Ti3Se4STe (Cm); HSE06+D3(BJ); density of states within about 0.4 eV of the Fermi level: 0.186 states/eV per atom
AlPt2Y3Mg3(10-10) (#189), 19.3 Å film; r2SCAN+SOC; work function: 3.17 eV
ordered In0.75Ga0.25As0.5Sb0.5(100) (#12), 6.7 Å film; DFT (r2SCAN); density of states within about 0.2 eV of the Fermi level: 0.581 states/eV per atom
LuIrAl (P-62m), (10-10) surface, 6.0 Å film; DFT (r2SCAN) (remark: doubtful); density of states within about 0.2 eV of the Fermi level: 0.500 states/eV per atom
Ni3PtFe3Mn(010) (#44), 9.0 Å film; hybrid DFT (HSE06) (remark: doubtful: it includes the strain energy of another functional's geometry); surface energy: 1.89 J/m²
Sn2PdCo(10-10) (#164), 3.4 Å film; DFT (r2SCAN) (remark: doubtful: it includes the strain energy of another functional's geometry); surface energy: 1.08 J/m²
MgCaLiSiN3 (#12), O_N defect (4-fold site), 1 in 12; r2SCANh; calculated widest gap near the Fermi level: 2.304 eV; calculated gap between filled and empty levels: 1.390 eV; net spin moment of the cell: 1 μB; largest spin moment on one atom: 0.072 μB; vs measured: MgCaLiSiN3 (C2/m): band gap 4.6 eV (powder, doped, UV/vis reflectance edge)
Ag6Cu2Pd (#71); MACE-MPA-0 (machine-learned potential); shear modulus (Hill average): 31.06 GPa; Young's modulus (Hill average): 84.26 GPa; highest zone-centre vibration of the computed cell: 158.8 cm⁻¹; energy of mixing from PdCu8 and PdAg8 in the I4/mmm structure: 63.14 meV/atom; Poisson's ratio (Hill average): 0.356; longitudinal speed of sound in a polycrystal: 3.753 km/s
ReO2F3 (#14); r2SCAN+rVV10; lattice constant a: 5.363 Å; lattice constant b: 4.815 Å; lattice constant c: 12.34 Å
Pt2TiTa2Se10 (#1), Vac_Pt[0] defect (site 1 of 2), 30-atom cell; r2SCAN+D3(BJ); density of states within about 0.4 eV of the Fermi level: 0.286 states/eV per atom
ZnCuNiY(11-20) (#160), 6.2 Å film; PET-OMat-S (machine-learned potential); surface energy: 1.30 J/m²
CsRbMgSn (Amm2), neutral Mg vacancy, 32-atom cell, from the pure elements; hybrid DFT (HSE06); formation energy: 1.52 eV
GaCuSr2O3S(100) (#129), 7.7 Å film; HSE12; calculated smallest direct gap: 1.592 eV; vs measured: bulk GaCuSr2O3S (P4/nmm): band gap 2.43 eV (powder, diffuse reflectance)
Al4MgSr (#164), Ag_Mg defect, 1 in 9; r2SCAN+rVV10 (remark: doubtful); density of states within about 0.4 eV of the Fermi level: 0.456 states/eV per atom
AgBS2, slab model of the (100) surface, about 13 Å thick (on the ordered crystal's own axes), with Te for the outermost S; hybrid DFT (HSE06); ionization energy: 5.63 eV
AgZnPS2O2 (C2); hybrid DFT (HSE06); volume: 18.3 Å³ per atom
Ir2YB2(010) (#70), 4.6 Å film; SevenNet-0 (machine-learned potential); surface energy: 1.39 J/m²
ordered In0.4Ga0.6P(100) (#119), 7.9 Å film; optB88-vdW; electron affinity: 4.22 eV
NaCl-type InP; optB88-vdW (remark: doubtful); density of states within about 0.4 eV of the Fermi level: 0.434 states/eV per atom
Nb2TiAs(100) (#82), 10.2 Å film; PBEsol+DMFT; calculated band gap: 0.00 eV
ordered Ga0.75Al0.25P0.75Sb0.25 (#38), Zn_Al defect, 1 in 4; r2SCAN+rVV10; substitution energy: 0.71 eV
ScUS3 (#63), Sb_S defect (site 1 of 2), 16.7% Sb; DFT (r2SCAN); density of states within about 0.4 eV of the Fermi level: 0.478 states/eV per atom; spin polarisation near the Fermi level: 65.54 %; net spin moment of the cell: 4.752 μB; largest spin moment on one atom: 2.356 μB
BiSnAuNi (#156); DFT (PBEsol); elastic Debye temperature: 202.8 K
Ga3In3As2Sb4 (#8), Vac_As[0] defect (next to 3 Ga and 1 In), 36-atom cell, from the pure elements; DFT (PBEsol) (remark: doubtful); formation energy: 2.23 eV
Sn3Ge4 (#166), Ga_Ge defect (site 2 of 4), 1 in 24; hybrid DFT (HSE06) (remark: doubtful: it includes the strain energy of another functional's geometry); substitution energy: 0.28 eV
ordered AlP0.8As0.2(010) (#8), 7.8 Å film; hybrid DFT (HSE06); mean distance to the nearest neighbour: 2.341 Å; distance between the film's outermost nuclei: 6.462 Å; shortest distance between two atoms: 2.317 Å
CoFeTaTi(110) (#216), 8.4 Å film; DFT (LDA) (remark: doubtful); work function: 4.54 eV
SnVS2Se2 (#8); rVV10; density of states within about 0.4 eV of the Fermi level: 0.556 states/eV per atom; spin polarisation near the Fermi level: 42.07 %; largest spin moment on one atom: 0.798 μB
Pt2Si (#157), Nb_Pt defect (4-fold site), 1 in 18; BLYP; density of states within about 0.4 eV of the Fermi level: 0.326 states/eV per atom
HfZr2TaN4 (P3m1), neutral Ta vacancy, 32-atom cell, from the pure elements; PET-OMat-S (machine-learned potential); formation energy: 2.37 eV
CsCl-type CoSi (#221), Fe_Si defect, 1 in 16; DFT (PBEsol); density of states within about 0.4 eV of the Fermi level: 0.752 states/eV per atom; spin polarisation near the Fermi level: -44.57 %; net spin moment of the cell: 12.3 μB; largest spin moment on one atom: 2.732 μB
Pt3Si(001) (#62), 8.3 Å film; DFT (PBEsol); density of states within about 0.2 eV of the Fermi level: 0.653 states/eV per atom